First-principles data

Crystal; Symmetry; System; Method; Remark; Result; experiment
trigonal F₆Li₂Zr; -; +1% biaxial strain in the (0001) plane, other dimensions held; PBEsol; -; static dielectric constant 10.2; -
orthorhombic perovskite KNbO₃; -; -; optB88-vdW; -; formation energy -2.89 eV/atom; formation enthalpy -1336 kJ/mol (orthorhombic perovskite, powder, 298 K, oxide melt solution calorimetry with thermochemical cycle)
ordered Hf₀.₅Zr₀.₅Cl₄; No. 3; +3% biaxial strain in the (001) plane; LAK; doubtful; hole mass (harmonic mean over directions) 2.342 m_e; -
Al₃Ni; No. 166; -; PBEsol; -; "density of states within about 0.2 eV of the Fermi level 0.283 states/eV per atom; mean Fermi velocity 7.154 10⁵ m/s"; -